compound  symmetry  experiment  functional  result
Nb  -  volume 18.56 Å³/atom (diffraction)  DFT (LDA)  atomic volume 17 A^3/atom
NaMnF3  Pm-3m, #221  -  PET-OMat-S (machine-learned potential)  incompressibility 64 GPa